Computed values

hexagonal ScTeH in P-6m2 | PET-OMat-S (machine-learned potential) | volume: 16.8 Å³ per atom
LaBr2Cl in Cmcm | r2SCAN | volume: 31.2 Å³ per atom
Li2AgBiBr6 in R3, +3% biaxial strain in the (0001) plane | PBEsol | volume: 27.3 Å³ per atom
cubic Fe2SrBaO6 in Fm-3m | r2SCAN | volume: 11.8 Å³ per atom
YCo4Ga in F-43m, -2% uniaxial strain along [001] | HSE06 | volume: 15.1 Å³ per atom
tetragonal MnBaGe in P4/nmm, external pressure of 2 GPa | r2SCAN (remark: doubtful: it relaxed to a cell whose proportions differ from the given one's by over 8%) | volume: 29.2 Å³ per atom; vs observed: MnBaGe (P4/nmm) at ambient pressure: volume 26.73 Å³/atom (diffraction)
Mg4IrPtIn2 in P-6m2 | PBEsol | volume: 19.2 Å³ per atom
tetragonal Al2PN in P4/mmm | PBEsol | volume: 12.4 Å³ per atom
orthorhombic BeRbBr3 in Cmc21 | PBEsol | volume: 31.2 Å³ per atom
monoclinic Ac4N2S3 in C2/m | PBEsol | volume: 27.2 Å³ per atom
monoclinic Cd2Rb2SSe2 in C2/m | PBEsol | volume: 30.6 Å³ per atom
monoclinic Al4B2N4AsP in Cm | r2SCAN | volume: 11.4 Å³ per atom
IrIn2 in C2/m, +4.5% biaxial strain in the (001) plane | vdW-DF2 | volume: 24.9 Å³ per atom
K2PdF3Cl in Amm2 | r2SCAN | volume: 19.7 Å³ per atom
CuAl5 in P4/mmm | LDA | volume: 14.8 Å³ per atom
GaAl4AsSb4 in R3m | TM | volume: 27.7 Å³ per atom
Hf2CdC in R-3m | r2SCAN | volume: 17.4 Å³ per atom
trigonal Al2GaAs3 in P3m1 | LDA | volume: 22.4 Å³ per atom
hexagonal diamond silicon in P63/mmc, (10-10) in-plane biaxial strain of +3% | LDA | volume: 20.8 Å³ per atom; vs observed: unstrained Si (Fd-3m): volume 20.02 Å³/atom (diffraction)
Sc2CSb in P63/mmc | PBEsol | volume: 17.5 Å³ per atom
cubic Co4MoZr in F-43m | PBEsol | volume: 12.4 Å³ per atom
trigonal MnMgTeO6 in P312 | HSEsol (remark: not the ground state) | volume: 10.5 Å³ per atom
rhombohedral perovskite CuLaO3, (10-10) in-plane biaxial strain of -1.5% | PBEsol | volume: 11.1 Å³ per atom; vs observed: unstrained CuLaO3 (R-3c): volume 11.54 Å³/atom (diffraction)
tetragonal KRb2CsH4 in P4/mmm, (001) in-plane biaxial strain of -3% | N12 | volume: 26.2 Å³ per atom
tetragonal cadmium sulphide in I4/m | PBEsol | volume: 29.5 Å³ per atom; vs observed: CdS (F-43m): volume 24.81 Å³/atom (diffraction)
A15 Mo3Sn in Pm-3n, -2% biaxial strain in the (001) plane | r2SCAN | volume: 16.1 Å³ per atom
hexagonal Rh6MoTa in P-6m2 | r2SCAN | volume: 14.2 Å³ per atom
trigonal K2CsBr3 in P-3m1 | WC | volume: 38.9 Å³ per atom
monoclinic HfMgSiO5 in Cc, external pressure of 4 GPa | PBEsol | volume: 11.8 Å³ per atom
antifluorite Mg2Ge in Fm-3m | PET-OMAD-S (machine-learned potential) | volume: 21.4 Å³ per atom
YPd2ZnGa2 in P-3m1 | PET-OMat-S (machine-learned potential) | volume: 17.9 Å³ per atom
tetragonal In2CuAuSe4 in I-4 | HISS+SOC | volume: 25.7 Å³ per atom